Simulation summary

InAlN2 [P3m1] by DFT (LDA) → harmonic average of the effective mass of holes over crystal directions 0.491 m₀
BaCaOSe [P4/mmm], at 1.5 GPa by DFT (LDA) (remark: doubtful) → harmonic average of the effective mass of holes over crystal directions 1.051 m₀
Zr2N2S [P-3m1], +2.4% biaxial strain in the (11-20) plane by DFT-PBEsol → harmonic average of the effective mass of holes over crystal directions 0.418 m₀, strain energy per atom 13.14 meV per atom, average in-plane stress (tensile positive) 6.222 GPa
Ba2ZrSnO6 [Fm-3m], at 2 gigapascals by DFT-PBEsol (remark: doubtful) → harmonic average of the effective mass of holes over crystal directions 1.176 m₀
Cd2SSe [R3m] by DFT-PBEsol → harmonic average of the effective mass of holes over crystal directions 0.209 m₀
Ge3Si3N8 [R3] by DFT-PBE (remark: doubtful) → harmonic average of the effective mass of holes over crystal directions 1.465 m₀
GeZr2O6 [C222] by DFT-r2SCAN (remark: doubtful) → harmonic average of the effective mass of holes over crystal directions 3.235 m₀
yttrium orthoaluminate [Cm] by DFT-PBEsol (remark: doubtful) → harmonic average of the effective mass of holes over crystal directions 2.696 m₀
MgTa2O6 [P42/mnm] by revPBE → harmonic average of the effective mass of holes over crystal directions 1.937 m₀
ceria (CeO2) [Fm-3m] by DFT-PBE → harmonic average of the effective mass of holes over crystal directions 1.362 m₀, shear modulus (VRH average) 65.92 GPa, aggregate Young's modulus Y (VRH) 175.3 GPa, elastic tensor component C11 324.4 GPa, elastic tensor component C12 95.58 GPa; vs experiment: shear modulus = 82.7 GPa (cubic fluorite, ceramic, ultrasonic shear sound speed and XRD density), Young's modulus = 249 GPa (fluorite, polycrystal, 298 K), C11 = 403 GPa (Brillouin scattering), C12 = 105 GPa (fluorite, single crystal, 298 K)
titanium orthosilicate [P2] by AM05 (remark: doubtful) → harmonic average of the effective mass of holes over crystal directions 2.027 m₀
MoW3S6Se2 [Cm], +1.6% uniaxial strain along [001] by DFT-r2SCAN → harmonic average of the effective mass of holes over crystal directions 0.650 m₀
RbAgBrI [R3m] by DFT-PBE → harmonic average of the effective mass of holes over crystal directions 0.885 m₀
MgCdZn2S4 [Amm2], +1.2% biaxial strain in the (010) plane by DFT-r2SCAN → harmonic average of the effective mass of holes over crystal directions 0.474 m₀, strain energy per atom 2.129 meV per atom, average in-plane stress (tensile positive) 1.427 GPa
YSc2InN4 [Pmm2], +2% biaxial strain parallel to (001) by DFT-r2SCAN → harmonic average of the effective mass of holes over crystal directions 0.386 m₀, strain energy per atom 12.29 meV per atom, average in-plane stress (tensile positive) 7.896 GPa
Y2ReO5 [P4/n] by DFT-PBEsol → harmonic average of the effective mass of holes over crystal directions 1.718 m₀
Zr3GeO8 [C2/m] by LDA (VWN) → harmonic average of the effective mass of holes over crystal directions 2.098 m₀
W3MoSe7Te [Cm], +1.12% [001]/[010] shear strain by rVV10 → harmonic average of the effective mass of holes over crystal directions 0.991 m₀, strain energy per atom 0.549 meV per atom, σ_shear 0.713 GPa
HfSnSi2O8 [P3], at 4 GPa by DFT-PBEsol → harmonic average of the effective mass of holes over crystal directions 2.674 m₀
alpha-germanium monosulfide, +2.4% biaxial strain in (100), no Poisson relaxation by revPBE (remark: doubtful) → harmonic average of the effective mass of holes over crystal directions 0.525 m₀; vs experiment: unstrained GeS (orthorhombic layered, Pnma): hole mass = 2.44 m_e (along c, 77 K, ARPES)
CuAlGeSe4 [I-4] by vdW-DF-C09 → harmonic average of the effective mass of holes over crystal directions 0.290 m₀
Pb2WO5 [C2/m] by DFT-r2SCAN → harmonic average of the effective mass of holes over crystal directions 2.012 m₀
Cu2Cd3P10 [R3m], uniaxially strained by -0.5% along [1-100] by DFT-PBE (remark: doubtful) → harmonic average of the effective mass of holes over crystal directions 0.469 m₀
SnSi4Ge5 [I-4] by AM05 → harmonic average of the effective mass of holes over crystal directions 0.126 m₀